Experiment gives Ge0.25Si0.75 (alloy, amorphous) a thermal conductivity of 0.76 W/(m K) (298 K, sputtered film, out-of-plane), a thermal conductivity of 0.76 W/(m K) (298 K, cross-plane, sputtered film) and a thermal conductivity of 0.76 W/(m K) (film, differential 3-omega). PET-MAD-S 1.6 (machine-learned potential) predicts that ordered Ge0.25Si0.75 (space group P-4m2) (under 6 GPa pressure) has a direction-averaged lattice contribution to the thermal conductivity at room temperature of 93.90 W/(m K), a phonon thermal conductivity perpendicular to the c-axis at room temperature of 99.51 W/(m K), a c-axis lattice thermal conductivity at room temperature of 82.69 W/(m K) and an average κL at room temperature (isotopically pure) of 105.4 W/(m K). Measurements on unstrained SrCl2 (Fm-3m) find a thermal conductivity of 2.11 W/(m K) (ceramic, 300 K, hot-pressed, impure, corrected for 3 vol% TiO2 opacifier) and a thermal conductivity of 2.3 W/(m K) (300 K). PET-MAD-S 1.6+D3(BJ) (machine-learned potential) gives fluorite-type SrCl2 (space group Fm-3m) (-4.5% biaxial strain in the (001) plane) a direction-averaged lattice contribution to the thermal conductivity at room temperature of 4.776 W/(m K), a phonon thermal conductivity perpendicular to the c-axis at room temperature of 4.889 W/(m K), a c-axis lattice thermal conductivity at room temperature of 4.549 W/(m K) and an average κL at room temperature (isotopically pure) of 4.826 W/(m K). r²SCAN predicts that Mg3CaO4 (space group Cmmm) (remark: doubtful) has a direction-averaged lattice contribution to the thermal conductivity at room temperature of 15.27 W/(m K) and an average κL at room temperature (isotopically pure) of 15.66 W/(m K). PET-MAD-S 1.6 (machine-learned potential) predicts that Ag2InGaSe4 (space group I-4) has a direction-averaged lattice contribution to the thermal conductivity at room temperature of 0.837 W/(m K), a phonon thermal conductivity perpendicular to the c-axis at room temperature of 0.879 W/(m K), a c-axis lattice thermal conductivity at room temperature of 0.752 W/(m K) and an average κL at room temperature (isotopically pure) of 0.839 W/(m K). r²SCAN gives Ba3AsCl3 (space group Pm-3m) (remark: doubtful: two programs disagree under PBEsol) a direction-averaged lattice contribution to the thermal conductivity at room temperature of 2.130 W/(m K) and an average κL at room temperature (isotopically pure) of 2.138 W/(m K). PET-OMat-S (machine-learned potential) gives LaYO3 (space group P-3m1) (2 + 2 superlattice) a direction-averaged lattice contribution to the thermal conductivity at room temperature of 2.370 W/(m K), a phonon thermal conductivity perpendicular to the c-axis at room temperature of 2.440 W/(m K), a c-axis lattice thermal conductivity at room temperature of 2.231 W/(m K) and an average κL at room temperature (isotopically pure) of 2.371 W/(m K). In the lab, ZnO (P63mc) shows a thermal conductivity of 0.6 W/(cm K), a thermal conductivity of 60 W/(m K) (wurtzite, in the basal plane) and a thermal conductivity of 54 W/(m K) (single crystal, along c, 300 K). r²SCAN gives zinc monoxide a direction-averaged lattice contribution to the thermal conductivity at room temperature of 49.17 W/(m K), a phonon thermal conductivity perpendicular to the c-axis at room temperature of 46.70 W/(m K), a c-axis lattice thermal conductivity at room temperature of 54.11 W/(m K) and an average κL at room temperature (isotopically pure) of 54.67 W/(m K). GGA-PBEsol predicts that In2BiSb (space group P-4m2) (remark: doubtful: two programs disagree under PBEsol) has a direction-averaged lattice contribution to the thermal conductivity at room temperature of 4.382 W/(m K), a phonon thermal conductivity perpendicular to the c-axis at room temperature of 4.367 W/(m K) and an average κL at room temperature (isotopically pure) of 4.387 W/(m K). In the lab, Ta2O5 (phase not stated) shows a thermal conductivity of 0.2 W/(m K) (thin film coating, photothermal displacement). GGA-PBEsol gives tantalum(V) oxide (space group Pmmn) (+1.6% (100) biaxial strain) a direction-averaged lattice contribution to the thermal conductivity at room temperature of 12.84 W/(m K) and an average κL at room temperature (isotopically pure) of 12.85 W/(m K). Experimentally, SrO (Fm-3m) has a thermal conductivity of 10 W/(m K) (300 K). Experimentally, SrO (cubic, Fm-3m) has a thermal conductivity of 5 W/(m K) (293 K). Experimentally, SrO (rocksalt, Fm-3m) has a thermal conductivity of 0.12 W/(cm K) (298 K). PET-OMAD-S (machine-learned potential) predicts that strontium monoxide (space group P6_3/mmc) has a direction-averaged lattice contribution to the thermal conductivity at room temperature of 7.854 W/(m K), a phonon thermal conductivity perpendicular to the c-axis at room temperature of 7.380 W/(m K), a c-axis lattice thermal conductivity at room temperature of 8.801 W/(m K) and an average κL at room temperature (isotopically pure) of 7.878 W/(m K). PET-OMat-S (machine-learned potential) predicts that Mg3ZnO4 (space group P3m1) (+0.75% biaxial strain in the (0001) plane) has a direction-averaged lattice contribution to the thermal conductivity at room temperature of 36.36 W/(m K), a phonon thermal conductivity perpendicular to the c-axis at room temperature of 44.67 W/(m K), a c-axis lattice thermal conductivity at room temperature of 19.75 W/(m K) and an average κL at room temperature (isotopically pure) of 39.20 W/(m K). r²SCAN predicts that Ca2MgAl6C6 (space group P-31m) has a direction-averaged lattice contribution to the thermal conductivity at room temperature of 12.10 W/(m K), a phonon thermal conductivity perpendicular to the c-axis at room temperature of 13.88 W/(m K), a c-axis lattice thermal conductivity at room temperature of 8.532 W/(m K) and an average κL at room temperature (isotopically pure) of 12.32 W/(m K).